crystal; space group; system; functional; theoretical width of the largest electronic gap close to EF [eV]; theoretical occupied-unoccupied gap [eV]; expt.
MgMoN2; P63/mmc; Pt substituting for Mg, 1 in 8; HSE06; 0.404; 0.000; -
Cs3MnO3; P1; neutral O vacancy (site 3 of 3), 28-atom cell; PBEsol; 0.632; 0.632; -
ordered Ba0.5Sr0.5TlI3; No. 146; -; PBEsol+D3(BJ); 3.467; 3.467; -
ordered Sn0.25Ge0.75Se2; No. 5; -; SCAN; 1.962; 1.962; -
Nb4Co5Sb5; No. 82; neutral antimony vacancy (4-fold site), 28-atom supercell; r2SCAN; 0.317; 0.000; -
ordered In0.8Al0.2P0.4Sb0.6; No. 1; -; HSE06; 0.514; 0.514; -
GeSbF5; P1; -; HSE06+D3(BJ); 5.608; 5.608; -
2H-silicon carbide; No. 186; substitutional palladium impurity at the silicon site, substituted fraction x = 1/24; MN15-L; 0.945; 0.443; undoped SiC (2H, P63mc): band gap 3.2 eV
Ag2GeS3; Cm; -; HSE06; 1.706; 1.706; Ag2GeS3 (Cmc21): band gap 1.98 eV (optical absorption edge)
cubic hafnium pyrovanadate; No. 205; substitutional indium impurity at the hafnium site, substituted fraction x = 1/4; PBEsol; 2.693; 0.000; -
ordered Mg1.5Zn0.5SnO4; No. 44; neutral oxygen vacancy (next to 1 Mg, 2 Sn and 1 Zn), 28-atom supercell; GW (G0W0@r²SCAN); 2.771; 2.771; -
Be2Zn3SSe4; No. 119; substitutional tellurium impurity at the sulfur site, substituted fraction x = 1/5; HISS; 3.460; 3.460; -